With GGA-PBEsol, we obtain for the (010) surface of TiPdSi2 in Pmc21 (4.8 Å film) an EA of 4.57 eV.
With r2SCAN meta-GGA, we obtain for nickel on the cobalt site in cubic Co2Hf in Fd-3m (1 in 16) (remark: doubtful) a total spin moment m_s of the cell of 14.21 μ_B.
With LAK, we obtain for a (11-20) slab of rhombohedral aluminum carbide (8.3 Å film) an EA of 3.62 eV.
Calculations on a neutral vacant magnesium site in magnesium aluminate spinel (28-atom cell, from the pure elements) with SevenNet-0 (machine-learned potential) yield an E_f of 8.40 eV.
With GGA-PBEsol, we obtain for a (100) slab of tetragonal zirconium titanate (ZrTiO4) in I-4m2 (7.7 Å film) an EA of 3.93 eV.
Calculations on a (11-20) slab of trigonal Al2GaP2As in P3m1 (3.9 Å film) with HSE06@PBE yield a calculated min. direct gap of 2.866 eV.
Calculations on the (11-20) surface of CdZnO2 in P3m1 (6.8 Å film) with GGA-PBEsol yield an average distance from each atom to its closest neighbor of 1.968 Å, a film thickness (nucleus to nucleus) of 5.445 Å and a shortest interatomic distance of 1.867 Å.
With revPBE, we obtain for a (110) slab of orthorhombic Hg2SSe in Pmc21 (11.0 Å film) an ionization potential of 5.27 eV.
When bulk LiMgP (cubic MgAgAs type (C1b, half-Heusler), F-43m) is measured, the band gap is 2.3 eV (powder, 300 K, UV-Vis diffuse reflectance). Calculations on a (10-10) slab of hexagonal LiMgP in P-62m (11.3 Å film) with HSE06@PBE yield a calculated bandgap energy of 1.35 eV.
Calculations on a (010) slab of orthorhombic ZnCd2S2Se in Imm2 (8.3 Å film) with HSE06@PBE yield an EA of 4.07 eV.
With GGA-PBE, we obtain for a (11-20) slab of trigonal PtSeTe in P3m1 (7.8 Å film) an average DOS within approximately ±0.2 eV of the Fermi level of 0.668 states/eV per atom.
Calculations on boron on the carbon site in tetragonal Si3C in P-4m2 (1 in 8) with r2SCAN meta-GGA yield an a-axis lattice constant of 3.417 Å, a c-axis length of 5.071 Å, an avg. dopant–NN distance (4 neighbors) of 2.054 Å and a volume change per atom of 0.838 %.